Computed values

Ca2AsI (R-3m), temperature: 600, bands: hse06, doping: 19 / Boltzmann transport at a constant relaxation time (r²SCAN's bands fitted to HSE06's, with spin-orbit coupling) / thermopower at n = 10¹⁹ cm⁻³ and T = 600 K within the constant scattering time approximation: -393 μV K⁻¹ / m*_cond (10¹⁹ electrons/cm³, 600 K): 0.45 m₀ / Fermi surface complexity factor at an electron concentration of 10¹⁹ cm⁻³ and 600 K: 3.6 / power factor S²σ at optimal electron doping at 600 K for a relaxation time of 10 fs: 28.1 μW/(cm K²) / (S²σ)_max for electron doping along the highest-PF axis (CRTA, τ = 10 fs, T = 600 K): 29.0 μW/(cm K²) / n-type PF_best/PF_worst at 600 K and the optimal doping for the best axis: 1.1
SmMn2O5 (Pbam) / r2SCAN (remark: 4f moments left out) / maximum local magnetic moment: 3.15 μB / saturation magnetization: 0.00 T / magnetic energy difference ΔE = E_other − E_FM (lowest-energy other order): -27 meV per magnetic atom
Ga2Sr3As4 (C2/c, no. 15), temperature: 600, carriers: holes, doping: 19 / r2SCAN / p-type power factor anisotropy at 600 K (AMSET, best-axis peak over worst-axis value at the same doping): 2.3 / maximum p-type thermoelectric figure of merit at 600 K (assumed κ_L): 0.20 / deformation potential constant for holes: 1.5 eV / high-frequency dielectric constant used as input to AMSET: 9.2
orthorhombic perovskite InNdO3 / r2SCAN / density ρ: 7.46 g/cm³ / signed distance to the hull of all other phases (positive above): -20 meV per atom
wulfenite (MoPbO4) (I41/a, no. 88), (101) surface plane / r2SCAN / surface energy σ: 0.3 J/m2
Pt2Gd7Te2 (Imm2, no. 44) / r2SCAN / cutoff MFP giving half of the total lattice thermal conductivity at 300 K by the BTE with the r2SCAN meta-GGA: 15.3 nm / proportion of heat-carrying phonon scattering due to four-phonon interactions in an r2SCAN BTE calculation at 300 K: 13.6 %
InMgCuTe3 (Cm, no. 8) / AMSET without the carriers' screening of phonons (r²SCAN's bands fitted to HSE06's, with spin-orbit coupling) / hole mobility at 600 K (AMSET): 32 cm²/Vs / (S²σ)_max for hole doping (AMSET, T = 600 K): 16.9 μW/(cm K²) / Seebeck coefficient calculated with AMSET at 600 K and a hole concentration of 10¹⁹ cm⁻³: 376 μV K⁻¹ / maximum p-type thermoelectric figure of merit at 600 K (assumed κ_L): 0.58 / AMSET-calculated p-type mobility at 600 K along the axis with the second-highest mobility: 28 cm²/Vs / polar optical phonon scattering rate of holes in the pure crystal at 600 K: 88.9 per ps
Tm2GeTe (R-3m, no. 166) / r²SCAN+rVV10 / volume per atom: 26 A^3/atom
perovskite GaDyO3 / r²SCAN+rVV10 / E_f: -3.1 eV/atom
Bi2K5Sb2 (C2/m, no. 12), wavelength: 633, thickness: 10 / r2SCAN / reflectance difference between polarizations at 633 nm: 31 points
WHoC2 (Pnma, no. 62) / r2SCAN / E_f: -0.4 eV/atom
Au7Pt (Fm-3m, no. 225), gap: HSE06 / an index that was given by hand (remark: with an index that was given by hand) / mask's best-focus shift between two pitches: 14.1 nm / thickness for OD 3 at 193 nm: 78 nm / contrast of the reticle's dense line/space pattern: 99.6 % / Re(ñ) of the film at 193 nm: 2.90 / film extinction coefficient at 193 nm: 1.30
wolframite-type WNiO4 / Boltzmann equation in r²SCAN+U (remark: without scattering by spins) / lattice thermal conductivity anisotropy κ_max/κ_min at 300 K (r2SCAN+U, BTE): 1.79 / smallest principal value of the lattice thermal conductivity tensor at 300 K from the Boltzmann transport equation with r²SCAN+U: 6.89 W m⁻¹ K⁻¹ / r2SCAN+U BTE lattice thermal conductivity κ_lat at 300 K, averaged over x, y and z: 9.22 W m⁻¹ K⁻¹
NaCu3O2 (Ibam), (010) surface / r²SCAN+U (remark: may be polar) / surface energy σ: 1.8 J/m2
BaZnMoF7 (P21/c) / r2SCAN / density ρ: 5.15 g/cm³ / signed distance to the hull of all other phases (positive above): 1 meV per atom / cohesive energy (E_coh): 4.63 eV/atom
LaSeBr (P21/c, no. 14), temperature: 300 / Boltzmann equation in PET-OMat, on a structure that the potential relaxed and DFT didn't / relative coherence contribution to the lattice thermal conductivity at 300 K (BTE, machine-learned potential): 16.00 % / Γ_4ph/Γ_total of heat-carrying modes (300 K, BTE, ML potential): 13.0 % / thermal-conductivity-weighted median phonon mean free path at 300 K from the BTE with a machine-learning interatomic potential: 5.9 nm / aa component of the lattice thermal conductivity tensor at 300 K (phonon Boltzmann equation, ML interatomic potential): 0.69 W m⁻¹ K⁻¹ / MLIP-based phonon thermal conductivity in the b direction at 300 K from Boltzmann transport theory: 0.97 W m⁻¹ K⁻¹ / c-axis phonon thermal conductivity κ_ph at T = 300 K (Boltzmann transport equation, MLFF): 1.32 W m⁻¹ K⁻¹
V2Mn3Si3O12 garnet / r²SCAN+U / bulk modulus: 162 GPa
Sn2TiO4 (P42/mbc, no. 135) / r²SCANh / calculated smallest direct band-gap energy E_g,dir: 1.91 eV / calculated E_g^SOC: 1.86 eV / density ρ: 5.42 g/cm³ / signed distance to the hull of all other phases (positive above): 38 meV per atom; vs measured: band gap 1.5 eV (powder, surface photovoltage spectroscopy)
WTi4C5 (I4/m, no. 87) / r2SCAN / E_f: -0.8 eV/atom
PaCaF6 (Fm-3m, no. 225) / r2SCAN / G-modulus: 21 GPa / E: 56 GPa
ZrZn2O4 (P4322, no. 95) / HSE06 / total magnetic moment per atom: 0.0 Bohr magnetons per atom
GaInAg2Te2Se2 (C2, no. 5), (20-1) surface plane / r²SCAN+rVV10 / surface energy σ: 0.4 J/m2
BaP2 (P21/c, no. 14), (010) surface plane / r²SCAN+rVV10 (remark: may be polar) / surface energy σ: 0.8 J/m2
AlCdGd3S7 (P63, no. 173) / r2SCAN / calculated VBM–CBM gap: 2.5 eV
P2Te2O9 (Cc) / Meep, on r²SCAN with the gap of HSE06 / zone efficiency of a planar lens at 532 nm: 21.6 %
La4Si3 (I-43d) / HSE06 / mean free path above which phonons carry half of the heat at 300 K (Boltzmann transport, HSE06): 40.3 nm / relative contribution of four-phonon processes to the scattering of heat-carrying modes at 300 K, from the Boltzmann transport equation with HSE06: 5.3 %
W5Nb3 (Im-3m, no. 229) / r²SCAN, from the optical spectrum / intraband plasma energy ħω_p: 7.58 eV
SnInO2 (R-3m, no. 166) / r2SCAN / G-modulus: 47 GPa / E: 125 GPa
Zn5Te4S (I-4, no. 82) / HSE06 / calculated smallest direct band-gap energy E_g,dir: 2.38 eV
IrMnO4 (Cmmm, no. 65) / r2SCAN / bulk modulus: 224 GPa
Sn3Pd7Mn2 (I4/mmm, no. 139) / r2SCAN / total magnetic moment per atom: 0.8 Bohr magnetons per atom
MgAlCrO4 (Imma) / Boltzmann equation in the hybrid HSE06 / ratio of coherences' conductivity κ_C to total lattice thermal conductivity at 300 K (Boltzmann equation, HSE06): 1.07 % / mode-averaged relative phonon linewidth ⟨Γ/ω⟩ (HSE06 + BTE, 300 K): 0.57 %